silver in Fm-3m by PET-OMAD-S (machine-learned potential) → Hill shear modulus 40.62 GPa, Hill-averaged Young's modulus 108.8 GPa, single-crystal elastic constant C11 148.2 GPa, single-crystal elastic constant C12 94.60 GPa, single-crystal elastic constant C44 53.71 GPa, ν (Hill average) 0.339; vs experiment: shear modulus 30.3 GPa (293 K, isotropic aggregate), Young's modulus 80 GPa (bulk), C11 124 GPa (single crystal, 300 K), C12 89.7 GPa (fcc, single crystal, 298 K), C44 44.8 GPa (single crystal, 293 K, ultrasonic), Poisson's ratio 0.354 (treated as isotropic solid)
Nd2Li3Ag in R-3m by MACE-MPA-0 (machine-learned potential) → Hill shear modulus 10.23 GPa, Hill-averaged Young's modulus 27.51 GPa, single-crystal elastic constant C11 45.00 GPa, single-crystal elastic constant C12 27.54 GPa, single-crystal elastic constant C13 18.10 GPa, single-crystal elastic constant C33 47.58 GPa
silicon-III by DFT-PBE (remark: doubtful) → Hill shear modulus 65.56 GPa, Hill-averaged Young's modulus 156.1 GPa, ν (Hill average) 0.191, Vickers hardness (empirical model) 9.899 GPa, isotropic aggregate V_P 8.244 km/s, aggregate shear-wave velocity V_S 5.097 km/s; vs experiment: Si (Fd-3m): shear modulus 65 GPa (single crystal, approximate), Poisson's ratio 0.23 (substrate, approximate), longitudinal speed of sound 8.4 km/s (298 K), transverse speed of sound 5.33 km/s; Si (amorphous): Knoop hardness 1183 kgf/mm²; Si (phase not stated): Young's modulus 165 GPa (melt-infiltrated phase in SiC/SiC composite matrix, nanoindentation)
InAl2P2As in P3m1 by GFN1-xTB (tight binding) → Hill shear modulus 24.92 GPa, Hill-averaged Young's modulus 66.39 GPa, single-crystal elastic constant C11 101.2 GPa, single-crystal elastic constant C12 49.60 GPa, single-crystal elastic constant C13 41.87 GPa, single-crystal elastic constant C33 123.9 GPa
Pb2SnSeTe2 in P-3m1 by PET-OMat-S (machine-learned potential) → Hill shear modulus 20.13 GPa, Hill-averaged Young's modulus 51.89 GPa, single-crystal elastic constant C11 66.69 GPa, single-crystal elastic constant C12 22.23 GPa, single-crystal elastic constant C13 34.01 GPa, single-crystal elastic constant C33 55.37 GPa
ordered Sn2.5Ge0.5Pb2 in Imm2 by PET-MAD-S 1.6 (machine-learned potential) → Hill shear modulus 16.33 GPa, Hill-averaged Young's modulus 42.94 GPa, ν (Hill average) 0.315, isotropic aggregate V_P 2.983 km/s, aggregate shear-wave velocity V_S 1.551 km/s, elastic Debye temperature θ_D 155.7 K
Zn7SeSTe5 in Cm by PET-MAD-S 1.6 (machine-learned potential) → Hill shear modulus 26.35 GPa, Hill-averaged Young's modulus 67.43 GPa, ν (Hill average) 0.280, isotropic aggregate V_P 3.973 km/s, aggregate shear-wave velocity V_S 2.197 km/s, elastic Debye temperature θ_D 245.3 K
MoSn2 in P6_222 by DFT (r2SCAN) → Hill shear modulus 80.89 GPa, Hill-averaged Young's modulus 202.5 GPa, single-crystal elastic constant C11 235.9 GPa, single-crystal elastic constant C12 70.10 GPa, single-crystal elastic constant C13 86.18 GPa
FeCo2Ni3 in C2/m by PET-OMat-S (machine-learned potential) → Hill shear modulus 89.38 GPa, Hill-averaged Young's modulus 231.9 GPa
ZrV3Si2Ge2 in Pm by SevenNet-l3i5 (machine-learned potential) → Hill shear modulus 54.86 GPa, Hill-averaged Young's modulus 147.5 GPa, ν (Hill average) 0.344, isotropic aggregate V_P 6.139 km/s, aggregate shear-wave velocity V_S 2.993 km/s, elastic Debye temperature θ_D 405.1 K
Ga2AlSb3 in Imm2 by SevenNet-l3i5 (machine-learned potential) → Hill shear modulus 17.17 GPa, Hill-averaged Young's modulus 43.71 GPa
rock-salt germanium monosulfide by DFT-PBEsol → Hill shear modulus 54.27 GPa, Hill-averaged Young's modulus 130.6 GPa, single-crystal elastic constant C11 202.7 GPa, single-crystal elastic constant C12 8.77 GPa, single-crystal elastic constant C44 36.03 GPa
Heusler Co2FeSn by PET-OMat-S (machine-learned potential) → Hill shear modulus 45.54 GPa, Hill-averaged Young's modulus 124.4 GPa, single-crystal elastic constant C11 181.4 GPa, single-crystal elastic constant C12 141.6 GPa, single-crystal elastic constant C44 78.48 GPa, ν (Hill average) 0.366
Ta2Al3C4 in P6_3/mmc by SevenNet-l3i5 (machine-learned potential) → Hill shear modulus 63.69 GPa, Hill-averaged Young's modulus 173.2 GPa, single-crystal elastic constant C11 327.5 GPa, single-crystal elastic constant C12 238.9 GPa, single-crystal elastic constant C13 123.6 GPa, single-crystal elastic constant C33 273.1 GPa
alpha-tin monoxide in P4/nmm by rev-vdW-DF2 → Hill shear modulus 24.37 GPa, Hill-averaged Young's modulus 60.58 GPa, single-crystal elastic constant C11 93.53 GPa, single-crystal elastic constant C12 83.70 GPa, single-crystal elastic constant C13 14.22 GPa
TiSiO4 in F222 by SevenNet-0+D3(BJ) (machine-learned potential) → Hill shear modulus 14.05 GPa, Hill-averaged Young's modulus 39.62 GPa, ν (Hill average) 0.410, isotropic aggregate V_P 6.287 km/s, aggregate shear-wave velocity V_S 2.458 km/s, elastic Debye temperature θ_D 324.9 K
ordered MgS0.6Se0.2Te0.2 in Imm2 by MACE-MPA-0 (machine-learned potential) → Hill shear modulus 16.85 GPa, Hill-averaged Young's modulus 45.29 GPa
LaCu3Sn2 in P6/mmm by PET-OMat-S (machine-learned potential) → Hill shear modulus 26.27 GPa, Hill-averaged Young's modulus 70.60 GPa, single-crystal elastic constant C11 98.63 GPa, single-crystal elastic constant C12 59.45 GPa, single-crystal elastic constant C13 58.29 GPa, single-crystal elastic constant C33 136.4 GPa
indium phosphide in P6_3mc, cell parameters taken from InAs by DFT-PBEsol → Hill shear modulus 29.59 GPa, Hill-averaged Young's modulus 70.27 GPa, single-crystal elastic constant C11 80.84 GPa, single-crystal elastic constant C12 20.60 GPa, single-crystal elastic constant C13 10.83 GPa, single-crystal elastic constant C33 90.79 GPa; vs experiment: unstrained InP (F-43m): shear modulus 33 GPa, Young's modulus 86 GPa
GeSi3 in P-4m2 by DFT-PBE → Hill shear modulus 60.19 GPa, Hill-averaged Young's modulus 144.6 GPa, single-crystal elastic constant C11 168.5 GPa, single-crystal elastic constant C12 23.97 GPa, single-crystal elastic constant C13 49.87 GPa
B20 ruthenium monosilicide by AM05 → Hill shear modulus 118.4 GPa, Hill-averaged Young's modulus 304.6 GPa, single-crystal elastic constant C11 356.4 GPa, single-crystal elastic constant C12 179.0 GPa, single-crystal elastic constant C44 143.6 GPa
CsRbPt3S4 in Cmcm by MACE-MPA-0+D3(BJ) (machine-learned potential) → Hill shear modulus 11.19 GPa, Hill-averaged Young's modulus 30.59 GPa, largest normal-mode wavenumber at the simulation cell's Brillouin-zone center 363.9 cm-1, ΔE relative to the Fmm2 configuration 0.084 meV/atom, ν (Hill average) 0.366, isotropic aggregate V_P 2.733 km/s
Ir2NiCu in P-6m2 by SevenNet-0 (machine-learned potential) → Hill shear modulus 62.14 GPa, Hill-averaged Young's modulus 171.1 GPa, single-crystal elastic constant C11 374.2 GPa, single-crystal elastic constant C12 248.0 GPa, single-crystal elastic constant C13 149.9 GPa, single-crystal elastic constant C33 290.4 GPa
TaNbGe2Si2 in Cm by PET-OMAD-S (machine-learned potential) → Hill shear modulus 99.07 GPa, Hill-averaged Young's modulus 244.7 GPa
MgZnSi2O6 in R3 by MACE-MPA-0+D3(BJ) (machine-learned potential) → Hill shear modulus 99.48 GPa, Hill-averaged Young's modulus 255.4 GPa, single-crystal elastic constant C11 415.4 GPa, single-crystal elastic constant C12 151.1 GPa, single-crystal elastic constant C13 87.14 GPa, single-crystal elastic constant C33 321.0 GPa
Cu2Ga3Al3 in P-4m2 by PET-MAD-S 1.6 (machine-learned potential) → Hill shear modulus 20.17 GPa, Hill-averaged Young's modulus 56.24 GPa, single-crystal elastic constant C11 146.5 GPa, single-crystal elastic constant C12 60.44 GPa, single-crystal elastic constant C13 59.42 GPa, single-crystal elastic constant C33 146.2 GPa
VN in P63/mmc by PET-OMAD-S (machine-learned potential) → Hill shear modulus 231.7 GPa, Hill-averaged Young's modulus 560.7 GPa, single-crystal elastic constant C11 547.6 GPa, single-crystal elastic constant C12 151.3 GPa, single-crystal elastic constant C13 192.4 GPa, single-crystal elastic constant C33 782.5 GPa; vs experiment: VN (NaCl type, Fm-3m): shear modulus 142 GPa, Young's modulus 357 GPa
tetragonal palladium sulfide by MACE-MPA-0 (machine-learned potential) → Hill shear modulus 31.18 GPa, Hill-averaged Young's modulus 85.70 GPa, single-crystal elastic constant C11 150.0 GPa, single-crystal elastic constant C12 94.51 GPa, single-crystal elastic constant C13 88.18 GPa, single-crystal elastic constant C33 183.8 GPa
SnZnSeTe in Pm by DFT (LDA) → Hill shear modulus 17.21 GPa, Hill-averaged Young's modulus 40.56 GPa, ν (Hill average) 0.178, isotropic aggregate V_P 2.720 km/s, aggregate shear-wave velocity V_S 1.702 km/s, elastic Debye temperature θ_D 185.4 K
PbSiO3 in Pm-3m, on the lattice of PbGeO3 by vdW-DF2 → Hill shear modulus 47.16 GPa, Hill-averaged Young's modulus 114.9 GPa, single-crystal elastic constant C11 76.44 GPa, single-crystal elastic constant C12 63.58 GPa, single-crystal elastic constant C44 128.0 GPa, ν (Hill average) 0.218; vs experiment: unstrained PbSiO3 (amorphous): Young's modulus 44.08 GPa
Ba3HfTi2O9 in Cm by MACE-MPA-0 (machine-learned potential) → Hill shear modulus 49.59 GPa, Hill-averaged Young's modulus 128.4 GPa
zinc-blende boron phosphide in F-43m by PET-OMat-S+D3(BJ) (machine-learned potential) → Hill shear modulus 155.4 GPa, Hill-averaged Young's modulus 352.5 GPa, single-crystal elastic constant C11 330.0 GPa, single-crystal elastic constant C12 75.70 GPa, single-crystal elastic constant C44 177.7 GPa, ν (Hill average) 0.134; vs experiment: shear modulus 136 GPa, Young's modulus 324 GPa, C11 315 GPa (293 K), C12 100 GPa (zincblende, 298 K, Brillouin scattering), C44 160 GPa (293 K), Poisson's ratio 0.15 (polycrystal, derived from nanoindentation modulus and X-ray bulk modulus)